First-principles data

1. ordered Mo₀.₂₅W₀.₇₅Se₂ [P6̄m2, #187]: DFT-LDA (remark: without LO-TO splitting) highest-frequency Γ mode without LO–TO splitting 336 cm^-1
2. SnTaGe₂ [Pmc2₁, #26]: r2SCAN meta-GGA (remark: without LO-TO splitting) highest-frequency Γ mode without LO–TO splitting 237 cm^-1
3. AgCdIrH6 [F-43m]: PET-MAD-S 1.6 (machine-learned potential) (remark: without LO-TO splitting) highest-frequency Γ mode without LO–TO splitting 2119 cm^-1
4. TaW3Ru2 [Cmm2]: PET-MAD-S 1.6 (machine-learned potential) (remark: without LO-TO splitting) highest-frequency Γ mode without LO–TO splitting 205 cm^-1
5. TaAu6Al [P4/mmm]: HSE06 hybrid DFT (remark: without LO-TO splitting) highest-frequency Γ mode without LO–TO splitting 236 cm^-1
6. PtIrNi₂Al₄ [Pmm2, #25]: MACE-MPA-0 (machine-learned potential) (remark: without LO-TO splitting) highest-frequency Γ mode without LO–TO splitting 330 cm^-1
7. ordered Al₁.₅In₀.₅S₃ [Cm, #8], ε_biax = +2% in the (001) plane: DFT (PBEsol) (remark: without LO-TO splitting) highest-frequency Γ mode without LO–TO splitting 503 cm^-1
8. Sn2Si3Ge3 [Pm], +2% uniaxial strain along [001]: DFT (PBEsol) (remark: without LO-TO splitting) highest-frequency Γ mode without LO–TO splitting 378 cm^-1
9. Si2CGe [Fmm2], -1.6% uniaxial strain along [001]: HSE06 hybrid DFT (remark: without LO-TO splitting) highest-frequency Γ mode without LO–TO splitting 720 cm^-1
10. ordered LiSn₀.₅Ge₀.₅Br₃ [R3, #146]: DFT (PBEsol) (remark: without LO-TO splitting) highest-frequency Γ mode without LO–TO splitting 261 cm^-1
11. CsLiSO₄ [F4̄3m, #216], with the lattice vectors of CsLiSeO₄: AM05 (remark: without LO-TO splitting) highest-frequency Γ mode without LO–TO splitting 1037 cm^-1
12. Ba2Sc2P2N [I4/mmm]: SevenNet-l3i5 (machine-learned potential) (remark: without LO-TO splitting) highest-frequency Γ mode without LO–TO splitting 444 cm^-1
13. Ra4BiP3H4 [R3m]: PET-MAD-S 1.6 (machine-learned potential) (remark: without LO-TO splitting) highest-frequency Γ mode without LO–TO splitting 2156 cm^-1
14. ordered In₀.₇₅Al₀.₂₅As₀.₅Sb₀.₅ [P3m1, #156], at p = 4 GPa: GAM (remark: without LO-TO splitting) highest-frequency Γ mode without LO–TO splitting 336 cm^-1
15. LaScNi₄In₂ [P6̄m2, #187]: HSE06 hybrid DFT (remark: without LO-TO splitting) highest-frequency Γ mode without LO–TO splitting 244 cm^-1
16. Cs₂AlF₅ [P4/mmm, #123]: HSE06 hybrid DFT (remark: without LO-TO splitting) highest-frequency Γ mode without LO–TO splitting 622 cm^-1
17. LiSr₂PO [P4/mmm, #123]: PBEsol+D3(BJ) (remark: without LO-TO splitting) highest-frequency Γ mode without LO–TO splitting 451 cm^-1
18. K₂NiBr₅ [I4mm, #107]: SevenNet-l3i5 (machine-learned potential) (remark: without LO-TO splitting) highest-frequency Γ mode without LO–TO splitting 225 cm^-1
19. Ru₂NiAl₃ [P3̄m1, #164], at p = 5 GPa: r2SCAN meta-GGA (remark: without LO-TO splitting) highest-frequency Γ mode without LO–TO splitting 378 cm^-1
20. chalcopyrite AgAlS₂ [I4̄2d, #122], ε_biax = +2.4% in the (110) plane: r2SCAN meta-GGA (remark: without LO-TO splitting) highest-frequency Γ mode without LO–TO splitting 428 cm^-1
21. A-type Y₂O₃, ε_biax = +1.6% in the (0001) plane: DFT (PBEsol) (remark: without LO-TO splitting) highest-frequency Γ mode without LO–TO splitting 481 cm^-1 [lab value: unstrained Y2O3 (Ia-3): highest zone-centre phonon 592 cm⁻¹ (powder, Raman)]
22. InGa3PSb3 [Cm]: DFT (PBEsol) (remark: without LO-TO splitting) highest-frequency Γ mode without LO–TO splitting 249 cm^-1
23. KTaAs₂ [I4̄2d, #122]: PET-MAD-S 1.6 (machine-learned potential) (remark: without LO-TO splitting) highest-frequency Γ mode without LO–TO splitting 312 cm^-1
24. NbPdPt [I4mm, #107]: PET-OMat-S (machine-learned potential) (remark: without LO-TO splitting) highest-frequency Γ mode without LO–TO splitting 193 cm^-1
25. Sr₂AgO₂Cl [R3̄m, #166]: DFT (PBEsol) (remark: without LO-TO splitting) highest-frequency Γ mode without LO–TO splitting 548 cm^-1
26. Mg₂Hg₄STe₅ [P3m1, #156]: DFT (PBEsol) (remark: without LO-TO splitting) highest-frequency Γ mode without LO–TO splitting 352 cm^-1
27. AgCu₂AuSn₂ [I4mm, #107], shear strain of +1.8% between the [110] and [001] directions: r2SCAN meta-GGA (remark: without LO-TO splitting) highest-frequency Γ mode without LO–TO splitting 176 cm^-1
28. AuAlS₂ [C2/c, #15], ε_biax = +1.5% in the (001) plane: DFT (PBEsol) (remark: without LO-TO splitting) highest-frequency Γ mode without LO–TO splitting 447 cm^-1
29. Ni₂PdS₄ [Cmmm, #65], at p = 6 GPa: HSE06 hybrid DFT (remark: without LO-TO splitting) highest-frequency Γ mode without LO–TO splitting 359 cm^-1
30. CoZrF₆ [R3̄, #148], at p = 3 GPa: r2SCAN meta-GGA (remark: without LO-TO splitting) highest-frequency Γ mode without LO–TO splitting 624 cm^-1
31. Hg₇S₅Te₂ [R3m, #160]: DFT (PBEsol) (remark: without LO-TO splitting) highest-frequency Γ mode without LO–TO splitting 274 cm^-1
32. ScNiC₂ [Amm2, #38]: r2SCAN meta-GGA (remark: without LO-TO splitting) highest-frequency Γ mode without LO–TO splitting 1394 cm^-1